YLuGe2 [No. 57], 2 + 2 superlattice / DFT-r2SCAN / cell volume per atom: 21.9 A^3/atom
AlSbGa2Se4Te2 [No. 160], 2 + 2 superlattice / HSE06+D3 / density: 5.351 g/cm3 / mean NN distance: 2.568 Å / a: 3.912 Å / lattice parameter c: 120.7 Å / mean interatomic distance between aluminum and its 6 nearest neighbouring atoms: 2.679 Å / mean interatomic distance between antimony and its 6 nearest neighbouring atoms: 2.894 Å
rock-salt CdS [No. 225] / CHGNet 0.3.0 (machine-learned potential) / cell volume per atom: 20.8 A^3/atom; vs experiment: CdS (F-43m): volume 24.81 Å³/atom (diffraction)
Zn2InGaP2O2 [Pm], 1 + 1 superlattice / DFT-PBEsol / formation energy from the elements: -0.74 eV/atom
Hg2BiSbAs2 [No. 6], 1 + 1 superlattice / DFT-PBEsol / N(E) within ~0.4 eV of EF: 0.317 states/eV per atom
wolframite-type GaNbO4 / LAK (remark: doubtful) / hole effective mass (harmonic mean over directions): 2.181 m0
Zr3Ta3Ir2 [No. 155] / DFT-PBEsol / N(E) within ~0.4 eV of EF: 0.799 states/eV per atom
MgZnC [No. 166], 2 + 2 superlattice / GW (G₀W₀@HSE06) / computed E_gap: 1.09 eV
Sc6SiGeS4 [No. 59], 2 + 2 superlattice / DFT-PBEsol / N(E) within ~0.4 eV of EF: 0.328 states/eV per atom
L12 Ni3Ge [Pm-3m] / DFT-r2SCAN / N(E) within ~0.4 eV of EF: 0.648 states/eV per atom
Y4AgAuMg2 [No. 129], 2 + 2 superlattice / MS-PBEl (remark: doubtful: it includes the strain energy of another functional's geometry) / formation energy from the elements: -0.34 eV/atom
MgSiSb2 [No. 122] / DFT (LDA) / hole effective mass (harmonic mean over directions): 0.148 m0
Ba2ScBiN6 [No. 123], 1 + 1 superlattice / DFT-r2SCAN / N(E) within ~0.4 eV of EF: 1.000 states/eV per atom
Ta4Al3Si3 [No. 13], 2 + 2 superlattice / DFT (LDA) / N(E) within ~0.4 eV of EF: 0.414 states/eV per atom
Y6HfTiO2 [No. 123], 1 + 1 superlattice / PBEsol+DMFT / largest screened d-shell local moment in the paramagnetic phase: 0.892 μB / largest instantaneous d-electron local moment: 1.842 μB / quasiparticle mass renormalization: 1.227
ScSF [No. 129] / DFT-HSE06 / cell volume per atom: 13.7 A^3/atom